DFT results

According to WC, orthorhombic WMoAuAl5 [Pmm2] has an electronic DOS in a window of about ±0.2 eV centered on the Fermi energy of 0.196 states/eV per atom.

According to HSEsol, tetragonal URhSn5 [P4/mmm] has an electronic DOS in a window of about ±0.2 eV centered on the Fermi energy of 0.523 states/eV per atom, a spin polarization ratio near the Fermi energy of 20.27 % and a highest spin magnetic moment among all atomic sites of 2.304 μ_B.

According to DFT (PBEsol), L10 NiPt [P4/mmm] (+3% shear strain between [001] and [100]) has an electronic DOS in a window of about ±0.2 eV centered on the Fermi energy of 1.593 states/eV per atom, a mean Fermi velocity ⟨v_F⟩ of 3.051 10⁵ m/s, a spin polarization ratio near the Fermi energy of -36.70 %, a highest spin magnetic moment among all atomic sites of 0.627 μ_B, a strain energy of 5.010 meV atom⁻¹ and a shearing stress (τ) of 4.090 GPa. In the lab, unstrained Ni0.5Pt0.5 (alloy, Fm-3m) shows an ordered moment of 0.28 μB (for Ni, magnetic diffuse neutron scattering).

At the r2SCAN meta-GGA level, monoclinic Mn2Ir [C2/m] (at 9 GPa) shows an electronic DOS in a window of about ±0.2 eV centered on the Fermi energy of 0.932 states/eV per atom.

At the mBEEF level, trigonal Ti5Cu3Al2 [P3m1] shows an electronic DOS in a window of about ±0.2 eV centered on the Fermi energy of 0.750 states/eV per atom.

At the OFR2 level, Ge2Ga2S5 [P-3m1] shows an electronic DOS in a window of about ±0.2 eV centered on the Fermi energy of 0.108 states/eV per atom.

According to r2SCAN meta-GGA, orthorhombic Ba3Ge2Si2 [Immm] (at 6 GPa) has an electronic DOS in a window of about ±0.2 eV centered on the Fermi energy of 0.462 states/eV per atom.

At the revTPSS level, hexagonal NiZn2In [P6_3/mmc] shows an electronic DOS in a window of about ±0.2 eV centered on the Fermi energy of 0.293 states/eV per atom.

According to SCAN+rVV10, tetragonal ZrTaRu2 [P4/mmm] (-1.2% uniaxial strain along [100]) has an electronic DOS in a window of about ±0.2 eV centered on the Fermi energy of 0.758 states/eV per atom, a mean Fermi velocity ⟨v_F⟩ of 3.842 10⁵ m/s, a strain energy of 2.444 meV atom⁻¹ and a σ_uniaxial (tensile > 0) of -3.702 GPa.

According to optB88-vdW, TaNb6 [I4/mmm] has an electronic DOS in a window of about ±0.2 eV centered on the Fermi energy of 1.556 states/eV per atom.

According to DFT-LDA, rhombohedral Pt2AgCu3Al2 [R3m] has an electronic DOS in a window of about ±0.2 eV centered on the Fermi energy of 0.291 states/eV per atom.

According to DFT-LDA, tetragonal CoNi4 [I4/m] (+4.5% shear strain between [110] and [001]) has an electronic DOS in a window of about ±0.2 eV centered on the Fermi energy of 1.273 states/eV per atom, a spin polarization ratio near the Fermi energy of -72.98 %, a highest spin magnetic moment among all atomic sites of 1.662 μ_B, a strain energy of 10.92 meV atom⁻¹ and a shearing stress (τ) of 7.779 GPa.

According to DFT (PBEsol), trigonal Ba2IrPtO6 [P-3m1] has an electronic DOS in a window of about ±0.2 eV centered on the Fermi energy of 0.850 states/eV per atom.

According to DFT (PBEsol), orthorhombic Hf2WSi2Ge [Cmmm] (remark: doubtful: it relaxed to a cell whose proportions differ from the given one's by over 8%) has an electronic DOS in a window of about ±0.2 eV centered on the Fermi energy of 0.543 states/eV per atom.

At the rMGGAC level, rhombohedral Cs3In3As2 [R-3m] (on the lattice of Cs3Li3As2) shows an electronic DOS in a window of about ±0.2 eV centered on the Fermi energy of 0.930 states/eV per atom.

According to DFT (PBEsol), tetragonal Hf2Ti2IrCu [P4/mmm] (-2.4% biaxial strain in the (001) plane) has an electronic DOS in a window of about ±0.2 eV centered on the Fermi energy of 0.501 states/eV per atom, a strain energy of 13.52 meV atom⁻¹ and an average in-plane normal stress (+ tensile, − compressive) of -5.176 GPa.